{"formula": "lime (CaO)", "case": "under 9 GPa pressure", "xc": "TPSS", "remark": "without LO-TO splitting", "maximum zone-center phonon frequency (no LO-TO splitting) [cm-1]": 329, "observed": "CaO (Fm-3m) at ambient pressure: highest zone-centre phonon = 295 cm⁻¹ (infrared dielectric response)"}